Computed values

| Formula | Symmetry | Case | Theory | Remark | Result | expt. |
|---|---|---|---|---|---|---|
| YSc$_2$In$_2$N$_5$ | Cm | - | MACE-MPA-0 (machine-learned potential) | - | Hill-averaged shear modulus G$_H$ 105.8 GPa; Hill-averaged Young's modulus 261.3 GPa; VRH Poisson's ratio 0.235; longitudinal wave velocity of the polycrystalline aggregate 7.008 km/s; polycrystalline shear wave velocity 4.122 km/s; elastic-constant Debye temperature T$_D$ 582.0 K | - |
| MgCu2GeTe4 | I-42m | at 6 GPa | LDA | - | computed lowest direct band-gap energy E$_{dir}$ 0.320 eV | - |
| Rb$_2$PdH$_6$ | Fm$\bar{3}$m | +1.6% strain applied along the [110] axis | M05-2X | - | computed lowest direct band-gap energy E$_{dir}$ 6.692 eV | - |
| Sb$_3$GaS$_3$Se$_3$ | R3 | - | PBEsol | doubtful | one-third of the trace of the high-frequency dielectric tensor 17.34; orientationally averaged refractive index in the long-wavelength limit 4.164 | - |
| Ti4In3 | P6/mmm | - | r²SCAN+D3(BJ) | - | electronic DOS in a window of about ±0.2 eV centered on the Fermi energy 0.485 states/eV per atom | - |
| C54 TiGe$_2$ | Fddd | - | PET-MAD-S 1.6 (machine-learned potential) | - | cell volume per atom 16 Å³ per atom | volume 15.97 Å³/atom (diffraction) |
| RbNiBiF6 | P3 | - | PBEsol | - | ΔH$_f$ -2.2 eV atom⁻¹ | - |
| Ca$_2$Mg$_3$CdSb$_4$ | Cm | - | PBEsol | doubtful | ε(0) 19 | - |
| ScRhGa5 | P4/mmm | - | r2SCAN | - | cell volume per atom 17 Å³ per atom | - |
| TiMoGeC3 | P3m1 | - | PET-OMat-S (machine-learned potential) | - | minimum optical phonon frequency ω$_{min}$ at the Γ point (imaginary modes negative) 53.09 cm^-1 | - |
| Na2Al2SSe3 | C2 | - | HSE06+BSE | - | n$_{BSE}$(589 nm) 2.397 | - |
| Zr$_2$P$_2$S | I4/mmm | - | PET-MAD-S 1.6 (machine-learned potential) | - | cell volume per atom 31 Å³ per atom | - |